GeSi5 (P3m1), +1.5% biaxial strain in the (0001) plane
functional: DFT (PBEsol)
total energy per atom referenced to zero strain: 5.817 meV/atom
average of the two in-plane principal stresses (tension taken as positive): 3.007 GPa

ordered AlSe₀.₅S₀.₅, 2D form
functional: DFT (PBE)
remark: without LO-TO splitting
highest Γ-point phonon frequency: 469 cm^-1

monoclinic WTa₃O₈ (P2/m)
functional: PET-OMat-S (machine-learned potential)
remark: doubtful: it relaxed to a cell whose proportions differ from the given one's by over 8%
lowest zone-center optical phonon frequency (negative if imaginary): 68.10 cm^-1

wurtzite aluminium antimonide
functional: PET-OMat-S (machine-learned potential)
bulk modulus B0: 47 GPa
observed: AlSb (F-43m): bulk modulus = 58.2 GPa

CdZn3S4 (R3m)
functional: DFT (PBE)
hole eff. mass (directional harmonic avg.): 0.446 m₀

orthorhombic perovskite barium metatitanate, uniaxial strain ∥ [100]: -0.8%
functional: PET-MAD-S 1.6 (machine-learned potential)
mean atomic volume: 13.0 Å³ per atom
observed: unstrained BaTiO3 (Amm2): volume = 12.87 Å³/atom (diffraction)

SnSe, sheet, -0.75% biaxial strain in its plane
functional: PW91
EA: 3.62 eV

Cd3Zn2S3Se2 (R3m)
functional: mBJ
calculated bandgap energy: 2.63 eV

4H-SiC (P63mc), +1.5% biaxial strain in the (0001) plane
functional: TASK
electron effective mass m*: 0.34 m₀
observed: unstrained SiC (4H, P63mc): electron mass = 0.36 m_e (conductivity)

tetragonal HfO₂ (hafnium(IV) oxide) (P4₂/nmc), uniaxial strain ∥ [100]: +3%
functional: r2SCAN meta-GGA
calculated bandgap energy: 5.14 eV
observed: unstrained HfO2 (phase not stated): band gap = 5.5 eV (bulk)

PbB2GeO6 (R-3), -1.5% biaxial strain in the (0001) plane
functional: DFT (PBE)
calculated direct band gap: 4.250 eV

orthorhombic Ni₃Pd₂RuFe₂ (Pmm2), ε_biax = +1.5% in the (010) plane
functional: DFT (PBE)
net magnetization: 1.18 μB/atom